crystal  space group  method  remark  result  observed
LaF$_{3}$  R$\bar{3}$c  r2SCAN  -  mass per unit volume 5.79 g/cc; decomposition energy ΔE$_{d}$ (compound minus competing phases) 153 meV atom⁻¹; cohesive energy 6.00 eV/atom  LaF3 (P-3c1): density 5.936 g/cm³, cohesive energy 6.13 eV per atom (heats of formation)
NaAlS$_{2}$O$_{8}$  C2/m  r2SCAN  -  mass per unit volume 2.89 g/cc; decomposition energy ΔE$_{d}$ (compound minus competing phases) -5 meV atom⁻¹; cohesive energy 4.79 eV/atom  density 2.85 g/cm³ (monoclinic)
YSeF  P6$_{3}$/mmc  r2SCAN  -  calculated minimum vertical gap between the valence and conduction bands 2.39 eV  -
AlMg$_{2}$LiTe$_{4}$  Pmn2$_{1}$  HSEsol  -  enthalpy of formation -0.92 eV/atom  -
SnFeSe$_{2}$  P2$_{1}$/c  PBE  -  maximum on-site magnetic moment 1.73 Bohr magnetons; saturation magnetisation μ_0M_s 0.00 T; spin polarization ratio at the Fermi energy (absolute value) 0.0 %; energy of the lowest non-ferromagnetic order relative to the ferromagnetic state -54 meV per magnetic atom  -
SrF$_{2}$  P4/nmm  PBE0  -  calculated band gap 9.50 eV  -
AgLiO$_{2}$  Pmmm  r2SCAN  -  mass per unit volume 5.03 g/cc; cohesive energy 3.34 eV/atom  -
TaI$_{4}$  Cmc2$_{1}$  r2SCAN+rVV10  -  mass per unit volume 6.29 g/cc; decomposition energy ΔE$_{d}$ (compound minus competing phases) 13 meV atom⁻¹; cohesive energy 3.35 eV/atom  -
NbMnI$_{4}$  P$\bar{3}$m1  r2SCAN+U+rVV10  -  total magnetic moment per atom 0.00 μB/atom  -
VCoKSiO6  C2, #5  r2SCAN+U  -  lower of the donor d fraction at the top of the valence band and the acceptor d fraction at the bottom of the conduction band 58 %  -
VTiRb$_{2}$F$_{6}$  C2/m  HSE06  -  calculated band gap 2.10 eV  -
UPaO$_{5}$  Pmma  r2SCAN+rVV10  -  total magnetic moment per atom 0.00 μB/atom  -
Ce2MgNi2  P4/mbm  r2SCAN  -  enthalpy of formation -0.25 eV/atom  -
Li$_{2}$MnSO$_{4}$F$_{2}$  P$\bar{1}$  r2SCAN+U  -  average volume per atom 10.7 A^3/atom  -
K3Mo2Cl12  P2  r2SCAN+U+rVV10  -  mass per unit volume 2.65 g/cc; decomposition energy ΔE$_{d}$ (compound minus competing phases) 24 meV atom⁻¹  -
CsK2LiSn4  Cmcm  r2SCAN  -  average volume per atom 39.3 A^3/atom  -
LaTeI  Pmmn  r2SCAN+D4  -  average volume per atom 43.9 A^3/atom  -
NaGe  C2/c  HSE06  -  calculated band gap 1.14 eV  -
Ga$_{4}$Co$_{4}$Ca$_{3}$  I$\bar{4}$3m  r2SCAN  -  enthalpy of formation -0.29 eV/atom  -
Ag$_{4}$Li$_{2}$O$_{3}$  C2/m  PBEsol  -  mass per unit volume 6.96 g/cc  -
Fe$_{7}$O$_{9}$F$_{3}$  P1  r2SCAN+U  -  maximum on-site magnetic moment 3.92 Bohr magnetons; saturation magnetisation μ_0M_s 0.28 T; energy of the lowest non-ferromagnetic order relative to the ferromagnetic state -241.4 meV per magnetic atom  -
Pb$_{2}$BaF$_{6}$  P4mm  HSE06  -  calculated band gap 4.94 eV  -
VLi$_{2}$SiO$_{5}$  P4/nmm  PBE  -  enthalpy of formation -2.38 eV/atom  -
SrPt  Pnma  r2SCAN  -  average volume per atom 26.4 A^3/atom  -
Mo$_{2}$Nb$_{2}$O$_{11}$  Imm2  HSE06  -  calculated minimum vertical gap between the valence and conduction bands 4.07 eV  -
Ba3In2O6  I4/mmm  r2SCAN  -  average volume per atom 17.4 A^3/atom  volume 17.33 Å³/atom (diffraction)
Mo$_{3}$Se$_{3}$I  R$\bar{3}$  r2SCAN  the magnetic order is undecided  maximum on-site magnetic moment 0.16 Bohr magnetons; saturation magnetisation μ_0M_s 0.07 T; spin polarization ratio at the Fermi energy (absolute value) 3 %; energy of the lowest non-ferromagnetic order relative to the ferromagnetic state 0.0 meV per magnetic atom  -
Ag2IBr  Pna21  r2SCAN+rVV10  -  enthalpy of formation -0.30 eV/atom  -
Pd4HgZn2Sn  P4/mmm  r2SCAN  -  total magnetic moment per atom 0.00 μB/atom  -
Be$_{3}$As$_{2}$  I4$_{1}$/acd  r2SCAN+rVV10  -  total magnetic moment per atom 0.00 μB/atom  -
CdHgTe$_{2}$  P$\bar{4}$m2  PBE  -  calculated band gap 0.00 eV  -
BiAgS$_{2}$  Pnma  r2SCAN+D4  -  calculated band gap 1.34 eV  BiAgS2 (alloy, Fm-3m): band gap 0.79 eV (photothermal deflection spectroscopy)